Simulation summary

A neutral Au-site vacancy (V(Au)) in AgAu₂InSb₂ [P-4m2] (24-site supercell) was studied in r²SCAN, where its mean outward NN displacement Δr around the defect equals -0.236 Å and its maximum displacement of a host atom from its unrelaxed position equals 0.537 Å.
Within HSE12, a sheet of V2CdBr6 [C2/m] (2 layers) (remark: not the ground state) is found to have an IP of 7.0 eV.
A Ga atom occupying a Mg lattice site (Ga(Mg)) in MgIn₂SnAs₄ [I-42m] (1 of 4 replaced) was studied in r²SCAN, where its theoretical width of the largest electronic gap close to EF equals 0.281 eV and its theoretical E_LUMO − E_HOMO equals 0.000 eV.
Within BEEF-vdW, the (10-10) surface of Ti₃IrCo₂ [P-3m1] (3.7-Å-thick slab) (remark: doubtful: it includes the strain energy of another functional's geometry) is found to have a surface energy per unit area of 2.3 J/m^2.
Within LDA, a slab cut parallel to the (10-10) plane of MgZn₂O₃ (approx. thickness: 10 Å, orientation: {211} (parent cubic basis), substitution: Sn for outermost Zn) is found to have an IP of 5.6 eV.
Within r²SCAN, the (110) surface of RbKMnF₆ [F-43m] (11.8-Å-thick slab) is found to have an electron affinity χ of 4.6 eV.
Within PBEsol, a neutral Ag-site vacancy (V(Ag)) (next to 4 Ag, 4 Al and 4 Cu) in Ag₄CuAl₃ [P2/m] (32-site supercell) is found to have an average DOS within approximately ±0.4 eV of the Fermi level of 0.270 states/eV per atom.
beta-RbCrCl₃ was studied in GAM (remark: not the ground state), where its net magnetization equals 0.8 μ_B/atom.
Ni₈BC₃ [P422] was studied in HSE06, where its volume equals 8 Å³ per atom.
Within PBEsol, the (010) surface of Y₆AuSe₅ [C2/m] (6.1-Å-thick slab) is found to have an average DOS within approximately ±0.2 eV of the Fermi level of 0.685 states/eV per atom.
SrCaSnO₄ [Cmcm] was studied in r²SCAN, where its electron effective mass m* equals 0.37 mₑ.
Within rMS-RPBEl, TaNbMoCr [F-43m] is found to have an average DOS within approximately ±0.2 eV of the Fermi level of 0.757 states/eV per atom and a Fermi-surface average of vF of 6.075 10⁵ m/s.
Mo₂HfTaC₂N₂ [C2/m] was studied in PBEsol, where its average DOS within approximately ±0.4 eV of the Fermi level equals 0.443 states/eV per atom and its highest zone-center phonon frequency of the computed cell equals 674.9 cm-1.
Cu₂HPS₄ [P1] was studied in PET-OMat-S (machine-learned potential), where its ΘD (elastic) equals 354.7 K.
Within PBEsol, a (111) film of Mg3Ga (about 12 Å thick, with In for the outermost Ga) is found to have an E_vac − EF of 3.8 eV.
Within HSE06, a neutral Al-site vacancy (V(Al)) in RuCo₂NiAl₄ [P4/mmm] (32-site supercell) (remark: doubtful: the average over energy may be far from the value at the Fermi level itself, and can even change the other way) is found to have an average DOS within approximately ±0.4 eV of the Fermi level of 0.246 states/eV per atom.
A Hf atom occupying a Sc lattice site (Hf(Sc)) in MgScNiCu [F-43m] (1 of 8 replaced) was studied in PBEsol, where its ΔE_sub equals 0.0 eV.
Within PBEsol, Cd₂Zn₃STe₄ [R3m] is found to have a single-crystal elastic constant C33 of 92.17 GPa, a single-crystal elastic constant C44 of 16.57 GPa, a Hill-averaged Poisson ratio of 0.330, a polycrystalline longitudinal sound velocity of 3.587 km/s, a shear sound speed (polycrystalline) of 1.807 km/s and a ΘD (elastic) of 197.5 K.
Within r2SCAN+SOC, a neutral Te vacancy (site 2 of 2) in Ag5BiTe6 [C2/m] (36-atom cell) (remark: doubtful: the cells may differ in a second way, such as a distortion that only some of them made, so their differences needn't come from the stated change) is found to have an average DOS within approximately ±0.4 eV of the Fermi level of 0.473 states/eV per atom.
Within PET-OMat-S (machine-learned potential), the (010) surface of CaInBr3 [Cmcm] (13.8 Å film) is found to have a surface energy per unit area of 0.1 J/m^2.
Ag2Fe2Rh8Al3Ga [I4/mmm] was studied in HSE06, where its net magnetization equals 0.6 μ_B/atom.
Within r2SCAN+SOC, the (100) surface of ordered Hf₀.₄Zr₀.₆C [C2/m] (19.0-Å-thick slab) is found to have an average DOS within approximately ±0.2 eV of the Fermi level of 0.282 states/eV per atom.
Within PET-OMAD-S (machine-learned potential), BiAs₃ [R-3m] is found to have a volume of 25 Å³ per atom.
Within HSE03, a Zr atom occupying a Ta lattice site (Zr(Ta)) in Ta₂Au [Fmmm] (8.33% Zr doping) is found to have an average DOS within approximately ±0.4 eV of the Fermi level of 0.609 states/eV per atom.
Cs₂SCl₄Br₂ [I4/mmm] was studied in r²SCAN, where its formation energy per atom equals -1.2 eV atom⁻¹.
Experiment gives undoped SrTiO3 (perovskite, I4/mcm) a band gap of 3.22 eV (single crystal, 8 K, photoluminescence). La substituting for Sr in tetragonal SrTiO3 [I4/mcm] (1 in 8) was studied in DD-r2SCANH, where its theoretical width of the largest electronic gap close to EF equals 3.490 eV and its theoretical E_LUMO − E_HOMO equals 0.000 eV.
TiMo₂Si₃Ge₃ [C2] was studied in PET-OMat-S (machine-learned potential), where its incompressibility equals 166 GPa.
Within r²SCAN, TiCoRhAl [I-4m2] is found to have an incompressibility of 190 GPa.
A neutral As-site vacancy (V(As)) (next to 3 Os and 6 Zr) in ZrOsAs [P31m] (27-site supercell) was studied in r2SCAN+SOC, where its average DOS within approximately ±0.4 eV of the Fermi level equals 0.391 states/eV per atom.
Within PBEsol, the (10-10) surface of In₃Ga₄Ge₂ [P-62m] (18.8-Å-thick slab) is found to have an average DOS within approximately ±0.2 eV of the Fermi level of 0.423 states/eV per atom.
Within r²SCAN, a neutral Br vacancy (3-fold site) in Cs3Li2Br5 [Imm2] (30-atom cell) is found to have a mean outward NN displacement Δr around the defect of -0.164 Å and a maximum displacement of a host atom from its unrelaxed position of 0.251 Å.
The (10-10) surface of Ba2NiF6 [P-3m1] (9.9 Å film) was studied in PBEsol+DMFT, where its highest long-lived on-site d-electron moment in the paramagnetic (PM) phase equals 1.933 μB and its largest instantaneous d-shell magnetic moment equals 1.950 μB.